## butanal adsorbed on amorphous SiO2 with 2.1 OSiMe3 and 2.1 OH per nm², coverage 0.69 per nm², reacted: C5H11O (with CH3 from the surface, on Si)
r²SCAN+rVV10 results
remark: not checked against measurements; one small patch, and a learned potential made the glass; the surface is metastable, as it has a lower form; other products may be lower
reactive adsorption energy from the gas (negative if exothermic): -1.93 eV

## metallic rhodium (#225), Hf_Rh
optB86b-vdW on r²SCAN geometries results
remark: not checked against measurements
Hf defect formation energy (reference: elemental bulk Hf): -2.44 eV

## clean Cu(111) surface, reaction Hf(NEtMe)4 → Hf(NEtMe)3* + NEtMe* (Hf(NEtMe)4 = tetrakis(ethylmethylamido)hafnium) at a full inhibitor layer of ethanol (bound by EtOH → C2H5O* + ½ H2; 4.7 per nm²), less one molecule per cell,, 1.48 nm² supercell, gas pressure 10 Pa
transition-state theory on rev-vdW-DF2//r²SCAN+rVV10 results
remark: not checked against measurements; from a constrained structure, not a true saddle; the inhibitors move aside, over an unknown barrier; with estimated vibrations
Arrhenius activation energy of the reaction from the adsorbed state at 250 °C: 0.61 eV
common logarithm of the forward reaction rate coefficient (per second, from the adsorbed state) at 250 °C: 5.1
log10 of the forward turnover frequency in s⁻¹ at 250 °C, neglecting the reverse reaction: -4.6

## CO2 adsorbed on the amorphous InGaZnO4 surface carrying 6.9 OH per square nanometre, molecular adsorbate, areal density 0.86 nm⁻²
r²SCAN+rVV10 results
remark: one small patch, and a learned potential made the glass; the surface is metastable, as it has a lower form; at best metastable, as a reacted form is lower in r2SCAN+rVV10; a bond of the surface opens
Bader charge on the adsorbate (net, positive for electron loss): -0.20 e
vacuum level shift ΔE_vac due to adsorption: 0.79 eV

## amorphous Si3N4 substrate covered with NH2 at 4.3 per nm² and NH at 4.3 per nm², etch step (*N)2SiF2 + HF(g) + H2O(g) → (*N)SiF3 + *NH + H2O(g) (HF breaking the Si-N back bond, with H2O as the proton's relay; once the site has reacted with 1 HF), Si site with initial bond lengths Si-F 1.59, 1.61 Å and Si-N 1.73, 1.75 Å, breaking the 1.73 Å bond, 1.16 nm² cell
r²SCAN+rVV10 results
remark: one patch of a glass that a learned potential made; one site of one small amorphous model; the surface is metastable, as it has a lower form; so low a frequency is only rough
lower bound on the wavenumber of the unstable (imaginary) mode at the TS: 137 cm^-1

## polar o-phase (Pca21) HfO2 (101) film with 5 layers of metal ions and vacuum on both sides, uncapped clean surfaces, c-axis polar
LDA on r²SCAN+rVV10 geometries results
remark: not checked against measurements; it may have no barrier to the lower form; only metastable
electron potential energy in vacuum outside the positive polar surface minus that outside the negative one: -1.09 eV

## reaction SiCl3OH* → SiCl2OH* + Cl* on Ru/Si-terminated CsCl-type RuSi(110)
rev-vdW-DF2 results
length of the breaking Si-Cl bond in the transition state: 2.15 Å
modulus of the imaginary harmonic frequency of the transition structure on a rigid slab: 93 cm^-1
q_Bader(ads) at the TS: -0.18 e
change in forward activation energy on including zero-point energy: 0.01 eV

## bare Mo(110), Mo(CO)6 adsorbed on a full inhibitor layer of (dimethylamino)trimethylsilane (bound by SiMe3(NMe2) → SiC5H14N* + ½ H2; 2.0 per nm²), 1.54 nm² cell
rev-vdW-DF2//r²SCAN+rVV10 results
remark: not checked against measurements; it binds more strongly between the inhibitors; its electronic state is in doubt
molecular ΔE_ads (negative for binding): -0.26 eV

## silicon (100) surface, 2×1 dimer reconstruction, with one hydrogen atom on each dimer atom, reaction Si-H* + PH3 → Si-PH2* + H2, 1.18 nm² supercell, gas pressure 10 Pa
transition-state theory on ωB97M-V//r²SCAN+rVV10 results
remark: r2SCAN+rVV10 missed its lab check on sticking probabilities; with estimated vibrations
common logarithm of the forward reaction rate coefficient (per second, from the adsorbed state) at 250 °C: -12.8

## Al3Ti (I4/mmm), Ti on Al's site, the 4d Al site, D022 structure
r²SCAN + dilute-defect thermodynamics results
remark: not checked against measurements
low-T effective defect formation energy, E_f^eff, for the on-stoichiometry crystal: 1.81 eV

## amorphous mixed oxide of indium, gallium and zinc in the atomic proportions 2:1:2, O atom (bonded to 2 In and 2 Zn at 1.94 to 2.20 Å), melt-quench model no. 3, without defects
r²SCAN with semicore states results
remark: such values missed their lab check; a learned potential made the glass
nuclear quadrupole coupling constant C_Q of ¹⁷O: -0.77 MHz

## gaseous IrOCl3⁺, doublet, cation of: trichlorooxoiridium
ωB97X-D3(BJ) results
widest Cl–Ir–O angle: 119 °

## clean Pt(111) surface, tricarbonyl(trimethylenemethane)ruthenium adsorbed on a full inhibitor layer of trimethoxy(propyl)silane (bound by Si(nPr)(OMe)3 → SiC6H15O3* + ½ H2; 1.8 per nm²), 1.67 nm² supercell, gas pressure 10 Pa
transition-state theory on rev-vdW-DF2//r²SCAN+rVV10 results
remark: not checked against measurements; with estimated vibrations
log10(equilibrium coverage) of the molecularly adsorbed species at 250 °C, as a fraction of sites and with reactions neglected: -10.1

## reaction IrCp(CO)2* + H* → Ir(CO)2* + CpH* on Al/Ir-terminated IrAl(110)
r²SCAN+rVV10//rev-vdW-DF2 results
remark: the same calculation in rev-vdW-DF2 missed its lab check; a much lower path may exist; DFT didn't follow the whole path
E_a relative to separately adsorbed reactants: 1.99 eV

## clean Ru(0001) surface, surface Ru atom (bonded to 9 Ru, and to S of the adsorbate; level with the adsorbate-free surface's top heavy atom; one of 2 alike) beside reacted HexSH (split into C6H13S (on Ru) and H (on Ru)), coverage = 0.99/nm2
r²SCAN on r²SCAN+rVV10 geometries results
remark: other products may be lower
ground-state partial charge on Ru from Bader analysis: 0.04 e
Bader charge of Ru with the core hole (hole charge included): -0.25 e

## unrelaxed (coherent) Si0.5Ge0.5(001)-(2×1) layer with the in-plane lattice of Si, −2.0% strain, H-terminated surface, reaction SiH2(g) + H* → SiH3* (insertion in a surface bond) at a surface Si atom, 2.36 nm² surface cell
r²SCAN+rVV10 results
remark: not checked against measurements; no saddle was found; one random arrangement of the alloy
activation energy relative to the initial point of the path: 0.00 eV

## D022 Al3Hf(112) under a thin melt-quenched SiO2 layer, 39 atoms/nm² layer, averaged over 2 samples, 116 Å² surface cell
r2SCAN results
remark: a learned potential made the layer
mean Al-O bond length between added atoms and substrate: 1.89 Å
mean Al-Si bond length between added atoms and substrate: 2.69 Å
mean Hf-O bond length between added atoms and substrate: 2.17 Å
mean Hf-Si bond length between added atoms and substrate: 2.76 Å

## gaseous SnHMe3, name: hydridotrimethyltin
r²SCAN-D4//ωB97X-D3(BJ) results
remark: not checked against measurements
vertical IP: 9.49 eV
ionization energy (adiabatic): 8.65 eV

## gaseous ZrCpMe2, name: (cyclopentadienyl)dimethylzirconium
ωB97M-V//ωB97X-D3(BJ) results
Zr 4d component of the MO emptied upon vertical ionization: 73 %
Zr 5s component of the MO emptied upon vertical ionization: 16 %
C 2p component of the MO emptied upon vertical ionization: 6 %
√⟨r²⟩ of the orbital emptied upon vertical ionization: 1.6 Å

## bare NiAl(110), O atom (in C5CrO5; bonded to Cr, and to 2 Al and Ni of the surface) of reacted Cr(CO)6 (split into C5CrO5 (on Al and Ni) and CO (on Ni)), coverage 1.08 per nm²
r²SCAN+rVV10 results
remark: other products may be lower
O-Cr bond distance: 2.22 Å
shortest O–Al_surf bond distance: 1.81 Å
longest adsorbate–surface O–Al bond: 1.83 Å
O–Ni bond length to the surface: 2.04 Å
vertical offset Δz from the highest non-H atom of the pre-adsorption surface: 1.0 Å

## amorphous mixed oxide of indium, gallium and zinc in the atomic proportions 2:1:1, O vacancy (charge +1; the missing O was bonded to 2 In and 1 Ga; nearest metals Ga at 1.8 Å, In at 2.1 Å, In at 2.4 Å, In at 2.8 Å and Ga at 3.4 Å)
HSE06 on r²SCAN geometries results
remark: not checked against measurements; a learned potential made the glass; this form is never the stable one in HSE06
standard deviation of the complete electron paramagnetic resonance line shape from hyperfine coupling to indium, gallium and hydrogen nuclei: 217.8 mT
standard deviation of the full EPR spectrum due to In, Ga and H hyperfine splittings excluding the largest-contributing nucleus: 19.1 mT
spin participation ratio (as a fraction of a cell of about 170 atoms): 0.050

## gas-phase reaction Ta(NtBu)(OtBu)3 → Ta(NtBu)(OH)(OtBu)2 + Me2C=CH2
transition-state theory on r²SCAN-D4//PBE0-D3(BJ) results
remark: not checked against measurements
log10 of the first-order rate coefficient at the high-pressure limit, in s⁻¹, at 200 °C: -9.3
log10 of the first-order rate coefficient at the high-pressure limit, in s⁻¹, at 300 °C: -5.1
log10 of the first-order rate coefficient at the high-pressure limit, in s⁻¹, at 400 °C: -2.1

## YMgIn (#189), r²SCAN geometry
r²SCAN+SOC + Boltzmann transport with a constant relaxation time results
remark: the same calculation in r2SCAN missed its lab check on Hall coefficients for a constant mean free path; the mean Hall coefficient's sign depends on the scattering that is assumed; so anisotropic that a polycrystal's value can lie far from the mean
ordinary Hall coefficient for B ∥ a and ω_cτ ≪ 1 at 295 K (R_H < 0 for electrons): -17.0 ×10⁻¹⁰ m³/C
weak-field ordinary Hall constant at 295 K for a c-axis field (positive if hole-like): 115 ×10⁻¹⁰ m³/C
ordinary R_H at 295 K (low-field limit, directional average, negative if electron-like): 26.9 ×10⁻¹⁰ m³/C

## isolated neutral Kr–Ag atom pair, lowest-lying state found, unrestricted orbitals
scalar-relativistic ωB97M-V results
remark: unlike r2SCAN's
net number of unpaired spins at a separation of 0.4 Å: 3
net number of unpaired spins at a separation of 0.5 Å: 1

## hafnium zirconate (#7), In_i, ordered phase of the alloy, lowest-energy point on the hopping path
PBEsol results
remark: a rival form or path lies close; not checked against measurements
relaxation volume for q = +1, E_F at the VBM: 19.1 Å3
trace of the relaxation volume tensor for q = +1, E_F at the CBM: 21.4 Å3

## amorphous HfO2 on amorphous In3GaZn2O8, Hf atom (bonded to 6 O at 1.99 to 2.25 Å; 2.4 Å from the defect's centre; 0.5 Å into the amorphous HfO2 from the interface) at an O vacancy (charge 0; 1.6 Å into the amorphous In3GaZn2O8 from the interface) in a stack
HSE06 results
remark: one small model of the interface
Hf IAO charge (ground state): 1.51 e

## reaction Rh(Me-amd)(CO)2* → Rh(CH3NC(CH3)NCH2)(CO)2* + H* on Al/Rh-terminated RhAl(110), Me-amd: N,N'-dimethylacetamidinate
r²SCAN+rVV10//rev-vdW-DF2 results
remark: the same calculation in rev-vdW-DF2 missed its lab check
E_a from the adsorbed reactant: 0.92 eV
transition-state level on the energy profile, with the gas-phase reactant as zero: -2.50 eV

## α-Al2O3 (R-3c), Ge on Al's site, charge -2, spin 1/2, about C3 symmetry
r²SCAN on HSE06 geometries results
remark: this charge is never the stable one
total net spin on aluminum atoms: 0.08 electrons
total net spin on germanium atoms: 0.55 electrons
total net spin on oxygen atoms: 0.37 electrons

## amorphous GaZnO_x (Ga/Zn = 5/1), Zn atom (bonded to 4 O at 1.93 to 2.32 Å), melt-quench model no. 1, without defects
HSE06 on r²SCAN geometries results
remark: such values missed their lab check; a learned potential made the glass
⁶⁷Zn quadrupolar coupling constant C_Q: 29.3 MHz

## ThCr2Si2-type YIr2Si2
r2SCAN results
unit-cell parameter a: 4.0633 Å
unit-cell edge length c: 9.9299 Å
measured: a = 4.048 Å (ThCr2Si2-type (low-temperature polymorph), 300 K, powder XRD)

## interstitial H in amorphous In-Ga-Zn oxide (In:Ga:Zn = 4:2:3), mean over O sites bonded to 2 In + 1 Ga + 1 Zn
r2SCAN results
remark: a learned potential made the glass; not checked against measurements
relative site energy versus the average O site (q = +1): 0.18 eV

## Pd_3 on clean GaN(10-10), lowest-energy isomer identified, without surface reaction
rev-vdW-DF2 results
remark: the same calculation in r2SCAN+rVV10 missed its lab check
average adatom–adatom binding energy per atom of the cluster, isolated-adatom reference (positive = attractive): 0.24 eV
energy required to detach a single atom from the cluster onto the bare surface as an isolated adatom: 0.38 eV
formation energy per atom with respect to bulk metal: 1.07 eV
per-atom atomization energy of the supported cluster, to free atoms and the bare surface: 2.95 eV